At the HSE level, the potassium iridium oxide KIrO2 (R-3m, #166) shows a calculated minimum direct band gap of 3.75 eV.
At the HSE06+D3 level, ilmenite cadmium metastannate (R-3, #148) shows a calculated minimum direct band gap of 3.04 eV, a crystallographic density Dx of 7.31 g/cc and a decomposition energy ΔEd (compound minus competing phases) of 2 meV atom⁻¹. As measured, it has a band gap of 3.07 eV (ilmenite). As measured, CdSnO3 (perovskite type, Pnma) has a density of 7.615 g/cm³ (X-ray cell volume).
At the HSE level, Al3MgN3O (Pmn2_1, #31) shows a calculated minimum direct band gap of 4.60 eV, a crystallographic density Dx of 3.13 g/cc and a decomposition energy ΔEd (compound minus competing phases) of 129 meV atom⁻¹.
According to HSE, Ag2Zn2SiO5 (C2) has a calculated minimum direct band gap of 2.03 eV.
At the HSE level, CsLi2Lu2NaO5 (Cmcm, #63) shows a calculated minimum direct band gap of 5.33 eV and a crystallographic density Dx of 6.56 g/cc.
According to HSE, zinc gallate (ZnGa2O4) (R-3, #148) has a calculated minimum direct band gap of 4.06 eV and a calculated band gap including spin-orbit coupling of 4.06 eV.
At the r²SCAN level, the copper magnesium zirconium oxide Cu2MgZrO4 (P2/m, #10) shows a calculated minimum direct band gap of 2.13 eV.
According to HSE, aluminum tantalate (AlTaO4) (I4_1md, #109) has a calculated minimum direct band gap of 4.35 eV, a crystallographic density Dx of 7.32 g/cc and a decomposition energy ΔEd (compound minus competing phases) of 52 meV atom⁻¹. As measured, AlTaO4 (alumotantite, Pbcn) has a density of 7.47 g/cm³.
According to r²SCANh, the barium thorium telluride BaThTe3 (Pnma, #62) has a calculated minimum direct band gap of 1.47 eV, a crystallographic density Dx of 6.40 g/cc and a decomposition energy ΔEd (compound minus competing phases) of 8 meV atom⁻¹.
According to r²SCAN+rVV10, BaGeO(TeO3)2 (C2) has a calculated minimum direct band gap of 3.17 eV.
At the HSE level, As3Ge2RbSn (Pnma, #62) shows a calculated minimum direct band gap of 1.46 eV.
At the HSE level, ErOCl (R-3m) (remark: 4f levels left out) shows a calculated minimum direct band gap of 6.44 eV.
At the HSE level, KSbTe2 (R-3m, #166) shows a calculated minimum direct band gap of 1.66 eV.
At the HSE level, ordered Ga0.25Al0.75N (Pm, #6) shows a calculated minimum direct band gap of 4.93 eV. As measured, Ga0.25Al0.75N (alloy, wurtzite, P63mc) has a band gap of 5.25 eV (film, 300 K, deep-UV photoluminescence).
At the B3LYP level, CaGe3Se4 (P1, #1) shows a calculated minimum direct band gap of 2.27 eV, a calculated band gap including spin-orbit coupling of 2.21 eV, a crystallographic density Dx of 4.24 g/cc and a decomposition energy ΔEd (compound minus competing phases) of 23 meV atom⁻¹.
At the HSE level, CsSnBi intermetallic (C222_1, #20) shows a calculated minimum direct band gap of 1.62 eV and a calculated band gap including spin-orbit coupling of 1.42 eV.
At the HSE level, zinc silicate-IV shows a calculated minimum direct band gap of 4.61 eV, a crystallographic density Dx of 4.53 g/cc and a decomposition energy ΔEd (compound minus competing phases) of 54 meV atom⁻¹. In experiments on Zn2SiO4 (willemite, R-3), the band gap is 5.4 eV and the density is 3.9 g/cm³.
According to HSE, the silver zinc gallium telluride AgZn2GaTe4 (I-42m, #121) has a calculated minimum direct band gap of 1.66 eV.
At the r²SCAN+rVV10 level, KBaBi (P63/mmc) shows a calculated minimum direct band gap of 0.37 eV.
At the HSE06+D3 level, SbICl2 (Pnma) shows a calculated minimum direct band gap of 3.72 eV, a crystallographic density Dx of 4.20 g/cc and a decomposition energy ΔEd (compound minus competing phases) of 29 meV atom⁻¹.
According to HSE, InWO4 (C2/m) has a calculated minimum direct band gap of 2.10 eV, a crystallographic density Dx of 8.45 g/cc and a decomposition energy ΔEd (compound minus competing phases) of 57 meV atom⁻¹.
According to HSE, zinc-blende silicon carbide has a calculated minimum direct band gap of 5.72 eV, a crystallographic density Dx of 3.24 g/cc and a decomposition energy ΔEd (compound minus competing phases) of -275 meV atom⁻¹. In the lab, it shows a smallest direct gap of 6.0 eV (3C, 298 K) and a density of 3.211 g/cm³ (3C).
At the HSE level, yttrium borate (YBO3) (R-3c, #167) shows a calculated minimum direct band gap of 7.06 eV, a calculated band gap including spin-orbit coupling of 7.04 eV, a crystallographic density Dx of 4.14 g/cc and a decomposition energy ΔEd (compound minus competing phases) of 35 meV atom⁻¹.
According to HSE, the indium selenide In4Se5 (C2, #5) has a calculated minimum direct band gap of 1.30 eV.